{"formula": "monoclinic Ga14 Se19", "sg": "C2", "xc": "HSE06", "calculated direct gap Eg^dir [eV]": 1.93, "bandgap calculated with spin–orbit coupling (SOC) [eV]": 1.71}
{"formula": "In2GaTe3", "sg": "P-3m1", "xc": "HSE06", "calculated direct gap Eg^dir [eV]": 0.85, "bandgap calculated with spin–orbit coupling (SOC) [eV]": 0.74}
{"formula": "monoclinic Al2 Cd3 P8 Si3", "sg": "Pc", "xc": "HSE06", "calculated direct gap Eg^dir [eV]": 2.33, "bandgap calculated with spin–orbit coupling (SOC) [eV]": 2.28}
{"formula": "triclinic Cs3 Cu1 Li2 Te3", "sg": "P-1", "xc": "HSE06", "calculated direct gap Eg^dir [eV]": 2.57, "bandgap calculated with spin–orbit coupling (SOC) [eV]": 2.43}
{"formula": "Ag4HgGe2S7", "sg": "Cc", "xc": "r²SCAN+rVV10", "calculated direct gap Eg^dir [eV]": 1.03}
{"formula": "triclinic Cu1 Lu3 O6", "sg": "P-1", "xc": "r²SCAN+U+rVV10", "calculated direct gap Eg^dir [eV]": 0.97}
{"formula": "triclinic Cs11 O13 Sb3", "sg": "P1", "xc": "HSE06", "calculated direct gap Eg^dir [eV]": 2.09}
{"formula": "cubic Cu3 Sb4 Y3", "sg": "I-43d", "xc": "HSE06", "calculated direct gap Eg^dir [eV]": 0.70, "bandgap calculated with spin–orbit coupling (SOC) [eV]": 0.51}
{"formula": "cubic Mg1 Te1", "sg": "Pa-3", "xc": "HSE06", "calculated direct gap Eg^dir [eV]": 2.31, "bandgap calculated with spin–orbit coupling (SOC) [eV]": 2.07, "observed": "Mg1 Te1 (F-43m): band gap = 3.6 eV"}
{"formula": "orthorhombic Cs2 Hf1 Sb2", "sg": "Ibam", "xc": "HSE06", "calculated direct gap Eg^dir [eV]": 0.90, "bandgap calculated with spin–orbit coupling (SOC) [eV]": 0.78}
{"formula": "monoclinic O6 Sc1 Sr2 Ta1", "sg": "P2_1/c", "xc": "HSE06", "calculated direct gap Eg^dir [eV]": 5.16}
{"formula": "hexagonal In1 Nb3 O6", "sg": "P-62m", "xc": "r²SCAN+rVV10", "calculated direct gap Eg^dir [eV]": 0.36, "bandgap calculated with spin–orbit coupling (SOC) [eV]": 0.21}
{"formula": "rhombohedral In1 O6 Tl3", "sg": "R-3", "xc": "HSE06", "calculated direct gap Eg^dir [eV]": 0.89, "bandgap calculated with spin–orbit coupling (SOC) [eV]": 0.85, "crystallographic density Dx [g/cm3]": 9.60, "decomposition energy (negative if stable) [meV atom⁻¹]": 20}
{"formula": "Ca2MgSnTe4", "sg": "R-3m", "xc": "r²SCAN+rVV10", "calculated direct gap Eg^dir [eV]": 1.76}
{"formula": "monoclinic Ba1 O5 Ra1 W1", "sg": "C2/m", "xc": "HSE06", "calculated direct gap Eg^dir [eV]": 4.38}
{"formula": "Ag2CuAsS4", "sg": "I-42m", "xc": "HSE06", "calculated direct gap Eg^dir [eV]": 1.29, "bandgap calculated with spin–orbit coupling (SOC) [eV]": 1.27, "crystallographic density Dx [g/cm3]": 4.69, "decomposition energy (negative if stable) [meV atom⁻¹]": 37}